{"formula": "scandium disilicide", "sg": "I4₁/amd", "xc": "r2SCAN-L", "remark": "doubtful: it includes the strain energy of another functional's geometry", "formation energy [eV/atom]": -0.3}
{"formula": "Cd₃InTa₂Pd₁₈", "sg": "I4mm", "xc": "r2SCAN+SOC", "remark": "doubtful: it includes the strain energy of another functional's geometry", "formation energy [eV/atom]": -0.4}
{"formula": "AlLu₂TaO₇", "sg": "Cmcm", "xc": "DFT-HSE06", "calculated band gap [eV]": 3.1}
{"formula": "Ti9O17", "sg": "P-1", "case": "+2% biaxial strain in the (010) plane", "xc": "PET-OMat-S (machine-learned potential)", "volume [Å³/atom]": 11, "measured": "unstrained Ti9O17 (P-1): volume 10.53 Å³/atom (diffraction)"}
{"formula": "ordered GeSe₀.₅Te₀.₅", "case": "sheet, +3% uniaxial strain along the shortest lattice vector", "xc": "DFT-PBEsol", "mean electron effective mass [m_e]": 0.10}
{"formula": "cubic perovskite PbVO₃", "xc": "DFT-PBEsol", "calculated band gap [eV]": 0.0}
{"formula": "ZnHg4STe4", "sg": "Imm2", "xc": "PET-OMAD-S (machine-learned potential)", "remark": "without LO-TO splitting", "highest zone-center phonon frequency [cm-1]": 226}
{"formula": "PtCoAl", "sg": "P6̄2m", "xc": "DFT-PBEsol", "bulk modulus [GPa]": 189}
{"formula": "LaAlS3", "sg": "R-3c", "xc": "mBEEF", "remark": "doubtful: the cells may differ in a second way, such as a distortion that only some of them made, so their differences needn't come from the stated change", "calculated smallest direct gap [eV]": 1.891}
{"formula": "Cu₃Sn", "sg": "P6₃/mmc", "case": "ε_biax = +1.2% in the (112̄0) plane", "xc": "DFT-PBEsol", "reflectance at 589 nm [%]": 64.87, "refractive index at 589 nm": 2.863, "extinction coefficient at 589 nm": 4.204, "refractive index at 193 nm": 1.123, "extinction coefficient at 193 nm": 2.138}
{"formula": "xenon", "sg": "Im3̄m", "case": "3 GPa", "xc": "DSH", "calculated band gap [eV]": 9.5, "measured": "Xe (solid, Fm-3m) at ambient pressure: band gap 9.27 eV"}
{"formula": "Sr₂C₃", "sg": "Pnnm", "xc": "DFT-HSE06", "mean electron effective mass [m_e]": 0.54}
{"formula": "MoSeTe", "sg": "P3̄m1", "xc": "TM", "remark": "doubtful: it includes the strain energy of another functional's geometry", "energy relative to the P1 structure [meV/atom]": -59.70}
{"formula": "CsKMoOF₅", "sg": "Imm2", "case": "(010)-plane biaxial strain: +2%, cell clamped out of plane", "xc": "SevenNet-l3i5 (machine-learned potential)", "energy relative to the unstrained cell [meV/atom]": 0.633, "mean in-plane stress, positive in tension [GPa]": 0.225}
{"formula": "FePdNi₂N", "sg": "P4/mmm", "xc": "TM", "net magnetic moment [μB/atom]": 0.8}
{"formula": "LiGeBiSe₃", "sg": "Cm", "xc": "DFT-PBEsol", "energy relative to the P3m1 order with 33% unlike pairs [meV/atom]": 12.15}
{"formula": "CuAgSbO3", "sg": "Pc", "xc": "DFT-r2SCAN", "bulk modulus [GPa]": 82}
{"formula": "Mn₄Cu₃Al", "sg": "Immm", "case": "6 GPa", "xc": "DFT-r2SCAN", "lattice constant a [Å]": 3.948, "lattice constant b [Å]": 4.002, "lattice constant c [Å]": 11.15, "density [g/cm³]": 8.245, "mean distance to the nearest neighbour [Å]": 2.333, "shortest distance from Mn to its first shell of neighbours [Å]": 2.274}
{"formula": "Cs₅AuCl₄", "sg": "C2/m", "xc": "DFT-HSE06", "density [g/cm³]": 3.701, "mean distance to the nearest neighbour [Å]": 3.515, "lattice constant a [Å]": 16.71, "lattice constant b [Å]": 5.019, "lattice constant c [Å]": 12.35, "β of the conventional cell [°]": 119.6}
{"formula": "TaPt₂Se₃Te₃", "sg": "Cm", "xc": "DFT (LDA)", "density of states within about 0.2 eV of the Fermi level [states/eV per atom]": 0.504}
{"formula": "Co₂Cu₂Ni₃", "sg": "Cm", "xc": "SevenNet-l3i5 (machine-learned potential)", "lowest optical phonon at the zone centre (negative if imaginary) [cm⁻¹]": 135.0}
{"formula": "TlInP₂S₆", "sg": "P2₁", "xc": "DFT-r2SCAN", "volume [Å³/atom]": 26}
{"formula": "Cu2GeS3", "sg": "Imm2", "case": "+1.5% biaxial strain in the (001) plane", "xc": "DFT-r2SCAN", "volume [Å³/atom]": 18}
{"formula": "In₆GaSb₇", "sg": "R3", "xc": "MACE-MPA-0 (machine-learned potential)", "volume [Å³/atom]": 35}